We ran r2SCAN+rVV10 on rhombohedral Cs2MgZnCl6 (space group R-3m) and found that its E_above_hull is 15 meV/atom, its crystal binding energy relative to isolated atoms is 3.39 eV/atom and its crystal density is 3.63 g/cm3.
We ran DFT-r2SCAN on zeta-MnZn13 and found that its NN Zn–Zn separation is 2.51 Å and its minimum Mn–Zn interatomic distance is 2.52 Å.
When monoclinic C14H12N2O6Zn (space group C2/c) is calculated with r2SCAN+rVV10, the E_above_hull is 207 meV/atom, the crystal binding energy relative to isolated atoms is 5.09 eV/atom and the crystal density is 1.91 g/cm3.
We ran r2SCAN+rVV10 on CdIrCl6 (space group C2) and found that its main component V_zz of the EFG tensor at Cd is 3.46 ×10²¹ V/m² and its electric field gradient asymmetry η at the cadmium nucleus is 0.44.
When monoclinic C30H30O6S2 (space group C2) is calculated with r2SCAN+rVV10, the ΔE(VB1–VB2) is 0.01 eV.
We ran DFT-r2SCAN on orthorhombic Rh3Pt2Ga3 (space group Immm) and found that its width of the photon-energy range with hyperbolic dispersion is 0.00 eV and its average interband contribution to Im(ε) in the 800–2500 nm range is 39.
We ran DFT-r2SCAN on monoclinic Sr2Pt2Zn (space group C2/c) and found that its reflectance (λ = 450 nm) is 42 %, its reflectance (λ = 550 nm) is 47 %, its reflectance (λ = 633 nm) is 49 % and its reflectance (λ = 650 nm) is 49 %.
When tetragonal Ti2NbSi2 (space group P4/mbm) is calculated with DFT-r2SCAN, the optical absorption per unit volume of a small spherical particle in water between 400 and 700 nm is 13 μm²/μm³ and the optical absorption per unit volume of a small spherical particle in water between 700 and 1350 nm is 5.2 μm²/μm³.
We ran DFT-r2SCAN on tetragonal Mg5Rh4Pt (space group P4/mmm) and found that its V/N is 14.9 Å³ per atom.
We ran r2SCAN+rVV10 on monoclinic KHgSbS3 (space group C2/c) and found that its main component V_zz of the EFG tensor at K is 1.47 ×10²¹ V/m², its electric field gradient asymmetry η at the potassium nucleus is 0.50, its K quadrupolar coupling magnitude is 2.15 MHz, its highest-frequency K NQR line is 1.12 MHz, its main component V_zz of the EFG tensor at Sb is -30.7 ×10²¹ V/m² and its electric field gradient asymmetry η at the antimony nucleus is 0.08.
We ran r2SCAN+rVV10 on triclinic C10H8O3 (space group P-1) and found that its V/N is 8.9 Å³ per atom. In experiments on it, the volume is 9.36 Å³/atom (100 K, diffraction).
We ran DFT-r2SCAN on ZrZnSb2 (space group P4/mmm) and found that its formation enthalpy is -0.33 eV/atom.